formula	space group	case	theory	remark	result	experiment
cubic InFe7N2(1 1 0) slab	Fm-3m	-	r²SCAN	-	vacuum work function 4.26 eV	-
Nb2Te	P4/nmm	-	linear response in PBEsol, with spin-orbit coupling	-	EPC constant λ calculated with SOC 0.99	-
orthorhombic SnB4S7	Pmn21	-	an optimally tuned hybrid (PBE-based, with a spin-orbit correction)	-	calculated Eg^dir − Eg (optimally tuned hybrid) 0.21 eV	-
Mn8Ge	Fmmm	-	r²SCAN	-	ρ 6.40 g/cc; energy above the convex hull of competing phases 28 meV/atom; atomization energy per atom 3.35 eV atom⁻¹; total density of states (TDOS) at EF 0.58 per eV per atom	-
Mg2VO3	P-3m1	-	r2SCAN+U	-	noncollinear (NCL) energy gain ΔE vs. the lowest collinear (CL) state 9.8 meV per magnetic atom; energy lowering due to spin noncollinearity with the structure frozen 27.6 meV per magnetic atom; stabilisation energy of non-coplanar magnetic order with respect to the lowest-energy planar or collinear order 0.0 meV per magnetic atom; stabilization energy of the most stable spin configuration found, collinear or not, relative to the trial's own configuration 9.8 meV per magnetic atom; angle between the closest noncollinear magnetic moments 120 °; m_net per magnetic atom (spins free to rotate) 0.00 μB	-
Sr5Cr2N7	P-1	-	r²SCAN	-	ρ 4.68 g/cc; energy above the convex hull of competing phases -3 meV/atom; atomization energy per atom 4.63 eV atom⁻¹	-
cubic Bi4Cu3La3	I-43d	-	r²SCAN	-	magnetic moment 0.00 μ_B/atom	-
monoclinic V3NaO7	C2	-	r2SCAN+U	-	ρ 3.44 g/cc; energy above the convex hull of competing phases 9 meV/atom	-
cubic CoU	I213	non-spin-polarized	r²SCAN	-	ρ 16.09 g/cc; atomization energy per atom 5.22 eV atom⁻¹; total density of states (TDOS) at EF 0.834 per eV per atom	CoU (body-centered cubic, I213): density = 15.37 g/cm³
monoclinic Pb2TeBr2	C2/m	-	HSEsol	-	magnetic moment 0.00 μ_B/atom	-
orthorhombic Sc2Si3	Fdd2	-	r2SCAN, from the Fermi surface	-	⟨ħω_p⟩ 2.94 eV	-
Rb4HfO4	P21/c	(021) surface	r²SCAN	-	surface formation energy 0.30 J m⁻²	-
tetragonal CuZr2Sb3	P-4m2	-	PBEsol	-	formation energy from the elements -0.52 eV atom⁻¹	-
Sb2Se3	P21/c	-	r2SCAN+rVV10	-	compression modulus 20 GPa	Sb2Se3 (Pnma): bulk modulus = 30 GPa (powder, pressure-volume equation of state)
Na2FeF5	C2/c	-	r2SCAN+U	without scattering by spins	BTE-calculated LTC along the a axis at 300 K using r2SCAN+U 1.35 W/(m K); lattice thermal conductivity along the b axis at 300 K (BTE, r2SCAN+U) 1.29 W/(m K); phonon thermal conductivity in the c direction at 300 K from the BTE with r2SCAN+U force constants 1.97 W/(m K); phonon thermal conductivity κph in the direction where it is highest, from the Boltzmann equation with r2SCAN+U at 300 K 1.98 W/(m K); orientation-averaged κph at 300 K with all elements monoisotopic (Boltzmann transport, r2SCAN with a Hubbard U correction) 1.51 W/(m K)	-
orthorhombic CdCa2Sb2	Pnma	-	r²SCAN	-	r2SCAN electronic dielectric constant 11.54	-